Calculated properties

NiAs-type PtSn [P63/mmc] by r2SCAN => G-modulus 48 GPa, elastic modulus (E) 130 GPa
O2SeY2 [P-3m1, no. 164] by r2SCAN => G-modulus 68 GPa, elastic modulus (E) 170 GPa
Al3BN4 [Pmn21, no. 31] by r2SCAN => G-modulus 158 GPa, elastic modulus (E) 389 GPa
Ca3NF3 [Pm-3m] by r2SCAN+rVV10 => G-modulus 58 GPa, elastic modulus (E) 142 GPa
Ba2Mg3F10 [C2/m] by r2SCAN => G-modulus 38 GPa, elastic modulus (E) 98 GPa
margarosanite (Ca2O9PbSi3) by r2SCAN => G-modulus 40 GPa, elastic modulus (E) 102 GPa
IrNbSi [Pnma, no. 62] by r2SCAN => G-modulus 134 GPa, elastic modulus (E) 344 GPa
HfSbTe [C2/m, no. 12] by r2SCAN => G-modulus 59 GPa, elastic modulus (E) 144 GPa
CuPSe3Tl [P21/c, no. 14] by r2SCAN+rVV10 => G-modulus 14 GPa, elastic modulus (E) 35 GPa
Ag2MgSiTe4 [I-4, no. 82] by r2SCAN => G-modulus 14 GPa, elastic modulus (E) 38 GPa
HfIr2Si [Pnma, no. 62] by r2SCAN => G-modulus 92 GPa, elastic modulus (E) 247 GPa
PrGaTe2 [P21/m] by r2SCAN+rVV10 => G-modulus 35 GPa, elastic modulus (E) 86 GPa
Na2SnS2 [Pbcn] by r2SCAN+rVV10 => G-modulus 10 GPa, elastic modulus (E) 26 GPa
InS3Sc [Fddd, no. 70] by r2SCAN => G-modulus 32 GPa, elastic modulus (E) 80 GPa
AgHg2InSe4 [I-42m] by r2SCAN+rVV10 => G-modulus 12 GPa, elastic modulus (E) 33 GPa
ordered Mg0.4Cd0.6Se [I-4m2, no. 119] by r2SCAN => G-modulus 16 GPa, elastic modulus (E) 44 GPa
AlS4Y5 [I4/m, no. 87] by r2SCAN => G-modulus 52 GPa, elastic modulus (E) 129 GPa
PtRhTe3 [R-3m, no. 166] by r2SCAN+D4 => G-modulus 31 GPa, elastic modulus (E) 80 GPa
B2HfNb [Amm2, no. 38] by r2SCAN => G-modulus 187 GPa, elastic modulus (E) 442 GPa
Al6C3N2 [R-3m, no. 166] by r2SCAN => G-modulus 119 GPa, elastic modulus (E) 292 GPa
S2SeZn3 [Imm2, no. 44] by r2SCAN => G-modulus 34 GPa, elastic modulus (E) 88 GPa
β1-Cu3Al [Fm-3m] by r2SCAN => G-modulus 43 GPa
O4TaY [I41/amd, no. 141] by r2SCAN+rVV10 => G-modulus 46 GPa, elastic modulus (E) 125 GPa; vs measured: O4TaY (P2/c): Young's modulus = 182 GPa (film, nanoindentation)
Ga2GeTe [I-42d] by r2SCAN+rVV10 => G-modulus 34 GPa, elastic modulus (E) 84 GPa
BaMn2O4 [Pbcn] by r2SCAN+U => G-modulus 41 GPa, elastic modulus (E) 107 GPa
GePd2 [Pnma, no. 62] by r2SCAN => G-modulus 40 GPa, elastic modulus (E) 111 GPa
Y3In2Ga3O12 [Ia-3d] by r2SCAN => G-modulus 73 GPa, elastic modulus (E) 191 GPa
Ca2Hf7O16 [R-3, no. 148] by r2SCAN => G-modulus 99 GPa, elastic modulus (E) 254 GPa
CrO6Pb3 [Cmc21, no. 36] by r2SCAN => G-modulus 9 GPa, elastic modulus (E) 26 GPa
AuInPr [P-62m, no. 189] by r2SCAN => G-modulus 31 GPa, elastic modulus (E) 83 GPa
Bi4InTe7 [P-3m1, no. 164] by r2SCAN+rVV10 => G-modulus 16 GPa, elastic modulus (E) 41 GPa
ScNbNi2Ge2 [R3m] by r2SCAN => G-modulus 88 GPa, elastic modulus (E) 221 GPa